Computed values

formula & space group & lab value & method & remark & result \\
\hline
trirutile cobalt tantalate & - & - & r2SCAN & - & formation enthalpy -2.69 eV per atom \\
Na$_2$CdGe$_2$S$_6$ & Cc, No. 9 & - & HSE06 & - & theoretical VBM–CBM gap 3.48 eV \\
intermetallic ScCo$_2$ & Fd-3m, No. 227 & formation enthalpy = -0.337 eV per atom (give or take 0.022, by direct synthesis calorimetry) & HSE06 & - & formation enthalpy -0.21 eV per atom \\
intermetallic GdIn$_3$ & Pm-3m, No. 221 & - & r2SCAN+D3 & - & formation enthalpy -0.55 eV per atom \\
K$_2$ZnSn$_2$Se$_6$ (potassium zinc tin selenide) & P4/ncc, No. 130 & a = 8.151, c = 19.57 Å (293 K, diffraction) & BLYP & it relaxed far from the starting structure & cell parameter a 8.795 Å; cell parameter along the c axis 20.431 Å \\
intermetallic LaV$_2$Al$_{20}$ & Fd-3m, No. 227 & a = 14.623 Å (293 K, diffraction) & vdW-DF-cx & - & cell parameter a 14.537 Å \\
AlB2-type yttrium diboride & - & a = 3.304, c = 3.843 Å (polycrystal, X-ray diffraction) & r2SCAN & - & cell parameter a 3.301 Å; cell parameter along the c axis 3.863 Å \\
EuPO4 & P21/c & b = 6.862 Å (diffraction, on the paper's own axes) & r2SCAN+rVV10 & - & cell parameter a 6.342 Å; b-axis lattice constant 6.877 Å; cell parameter along the c axis 8.031 Å; angle β between lattice vectors a and c 126.56 ° \\